compound  space group  lab value  functional  remark  result
orthorhombic BiCu3O2(SeO3)2Cl  Pmmn, no. 59  volume 14.73 Å³/atom (diffraction)  r²SCAN0  -  volume per atom 14.7 Å3/atom
zinc-blende manganese monosulfide  -  MnS (rock salt, Fm-3m): highest zone-centre phonon 185 cm⁻¹ (infrared reflectance)  r²SCAN+D3  without LO-TO splitting  highest Γ-point phonon frequency 295 cm^-1
monoclinic nickel thiophosphate  C2/m, no. 12  -  BEEF-vdW  in its own antiferromagnetic order  net spin moment 0.00 μ_B/atom
beta-triniobium octabromide  -  -  r²SCAN+D4  in its own antiferromagnetic order  net spin moment 0.00 μ_B/atom
α-VIr  Cmmm  a = 5.791, b = 6.756, c = 2.796 Å (diffraction, on the paper's own axes)  rev-vdW-DF2  -  unit cell dimension a 5.791 angstrom; lattice parameter b 6.716 angstrom; c lattice constant 2.798 angstrom
Bi2I4O13  P212121  -  revPBE  -  E_f -0.42 eV per atom
fluorite thorium oxide  -  band gap 5.4 eV (fluorite (cubic), single crystal, spectroscopic ellipsometry)  SCAN  -  calculated minimum direct band gap 4.96 eV
orthorhombic caesium triborate  P212121, no. 19  -  r²SCAN+rVV10  -  E_f -2.63 eV per atom